Computed values

DFT (PBEsol) predicts that CsLu7S11 in Cmce has an atomic volume of 24.3 Å³ per atom. Experimentally, it has a volume of 25.13 Å³/atom (293 K, diffraction).
optB88-vdW predicts that Rb2ZrF6 in P-3m1 has an atomic volume of 17.2 Å³ per atom. Experimentally, Rb2ZrF6 (P-3m1) has a volume of 17.60 Å³/atom (diffraction).
revPBE+D3 predicts that strontium nitrate in No. 205 has an atomic volume of 13.7 Å³ per atom. As measured, it has a volume of 13.23 Å³/atom (diffraction).
r²SCANh predicts that H-phase Ti2CS has an atomic volume of 12.3 Å³ per atom. When it is measured, the volume is 12.49 Å³/atom (diffraction).
DFT (PBEsol) gives Pb4Ga4GeS12 in P-421c an atomic volume of 23.1 Å³ per atom. When Pb4Ga4GeS12 (P-421c) is measured, the volume is 23.43 Å³/atom (293 K, diffraction).
revPBE predicts that tetragonal silver indium sulfide has an atomic volume of 26.1 Å³ per atom. Experimentally, AgInS2 (I-42d) has a volume of 24.16 Å³/atom (diffraction).
HSE06+D3 gives scheelite hafnium germanate an atomic volume of 10.1 Å³ per atom. Experiment gives HfGeO4 (I41/a) a volume of 10.34 Å³/atom (diffraction).
HSE06 hybrid DFT gives disodium octaborate in No. 14 an atomic volume of 10.9 Å³ per atom. In the lab, it shows a volume of 10.47 Å³/atom (diffraction).
HSE06+D3 gives neodymium tetraboride in No. 127 an atomic volume of 10.4 Å³ per atom. In the lab, it shows a volume of 10.56 Å³/atom (diffraction).
DFT (PBEsol) gives sodium beta-alumina in No. 194 an atomic volume of 10.6 Å³ per atom. In experiments on NaAl11O17 (P63/mmc), the volume is 10.53 Å³/atom (diffraction).
DFT (PBEsol) predicts that SnCu2Tl2S4 in No. 72 has an atomic volume of 21.9 Å³ per atom. In experiments on it, the volume is 22.58 Å³/atom (175 K, diffraction).
revPBE+D3 predicts that Fe14Y2B in No. 136 has an atomic volume of 12.9 Å³ per atom. Experimentally, Fe14Y2B (P42/mnm) has a volume of 13.54 Å³/atom (diffraction).
LAK gives B33 HfPt in Cmcm an atomic volume of 19.1 Å³ per atom. Experiment gives HfPt (Pm-3m) a volume of 16.85 Å³/atom (diffraction).
r²SCAN+D3 predicts that Y-123 (yttrium barium copper oxide) has an atomic volume of 13.1 Å³ per atom. When it is measured, the volume is 13.24 Å³/atom (diffraction).
HSE06 hybrid DFT gives Ba3NiTa2O9 in P-3m1 an atomic volume of 13.5 Å³ per atom. Experimentally, it has a volume of 13.53 Å³/atom (diffraction).
revPBE gives PdAg2O2 in No. 71 an atomic volume of 14.9 Å³ per atom. In the lab, it shows a volume of 13.56 Å³/atom (diffraction).
DFT (PBE) gives Ba3GeS5 in No. 62 an atomic volume of 28.3 Å³ per atom. When it is measured, the volume is 27.49 Å³/atom (296 K, diffraction).
BLYP predicts that Ba4B11O20F in No. 36 has an atomic volume of 13.0 Å³ per atom. Measurements on it find a volume of 12.04 Å³/atom (296 K, diffraction).
r2SCAN meta-GGA predicts that Nb2Rb3AsSe11 in No. 9 has an atomic volume of 30.5 Å³ per atom. As measured, it has a volume of 29.12 Å³/atom (diffraction).
PBE+U gives holmium cobaltite in No. 62 an atomic volume of 10.4 Å³ per atom. Experimentally, it has a volume of 10.27 Å³/atom (diffraction).
SCAN predicts that Cu3Pt in No. 221 has an atomic volume of 12.3 Å³ per atom.
optB88-vdW predicts that CsTmCdTe3 in Cmcm has an atomic volume of 36.8 Å³ per atom. Measurements on it find a volume of 36.54 Å³/atom (293 K, diffraction).
BEEF-vdW gives L12 Pt3Co an atomic volume of 15.0 Å³ per atom. Experiment gives Pt3Co (Pm-3m) a volume of 14.06 Å³/atom (diffraction).
vdW-DF2 predicts that PrLuSe3 in Cmcm has an atomic volume of 28.7 Å³ per atom. Measurements on it find a volume of 25.67 Å³/atom (193 K, diffraction).